1. Sr4LaBiTe4(310) slab in I4/m: r2SCAN+rVV10 ionization energy 3.88 eV
2. GeSi39C40 in P3m1: DFT (r2SCAN) volume 10.4 Å³/atom
3. D022 vanadium trialuminide: DFT (r2SCAN) energy of formation -0.34 eV/atom; vs experimental value: formation enthalpy -0.288 eV per atom (at 298 K, by calorimetry)
4. Sc15N17(001) slab in P4/mmm: r2SCAN+rVV10 surface energy 0.32 J/m2
5. TiPt2Cd in Pmmn, (001) surface: DFT (r2SCAN) adsorption energy of whole H2 in r2SCAN -0.24 eV
6. MgSc8(SH)6Se2S8(001) slab in C2: DFT (r2SCAN) surface energy 0.36 J/m2
7. Bi(TeO3)I in P21/c: r2SCAN+D4 net moment 0.00 μB/atom
8. mullite-type Bi2Al4O9: HSE06 with spin-orbit coupling theoretical band gap 3.92 eV
9. Ta2WC3(101) slab in Pnma: DFT (r2SCAN) surface energy 2.85 J/m2
10. RbNb4O10 in C2/m: DFT (r2SCAN) volume 18.5 Å³/atom
11. Al4O3(AsO4)2 in P-1: G0W0 with spin-orbit coupling theoretical band gap 6.25 eV
12. BaYbS2 in R-3m: r2SCAN+rVV10 volume 26.3 Å³/atom
13. Y2Bi4O8Te in Cmmm, (010) surface: r2SCAN+rVV10 surface energy 0.43 J/m2
14. Mg7Cd8Zn16SnTe32 in P1: HSEsol theoretical band gap with spin-orbit coupling 1.17 eV, density 5.30 g/cm³, energy above competing phases 31 meV/atom
15. Ti17S18 in C2: DFT (r2SCAN) bulk modulus 135 GPa
16. PrRu2Si2 in Fddd: DFT (r2SCAN) volume 18.6 Å³/atom
17. Ce4AlSi3O16 in P-4m2: DFT (r2SCAN) shear modulus 58 GPa, Young's modulus 156 GPa
18. Mn3Ni3Al2 in R3m: DFT (r2SCAN) density 6.59 g/cm³, energy above competing phases 28 meV/atom, cohesive energy 4.25 eV/atom, states at Fermi level 0.67 per eV per atom
19. Zr8O15 in Pmm2: DFT (r2SCAN) energy of formation -3.61 eV/atom
20. Sb8O9 in R3m: r2SCAN+rVV10 net moment 0.00 μB/atom
21. Ba2MgH2Se2 in I4/mmm, substitutional potassium on the barium site: derived from HSE06, and from the study of a defect (r2SCAN, against HSE06's band edges) distance of the dopant's acceptor level from the nearer band edge 1.46 eV
22. filled skutterudite BaIr4As12: r2SCAN+rVV10 bulk modulus 130 GPa
23. AgWS2I in P2/c: r2SCAN+rVV10 volume 23.9 Å³/atom
24. KNiP3O9 in R3: r2SCAN+U+rVV10 bulk modulus 43 GPa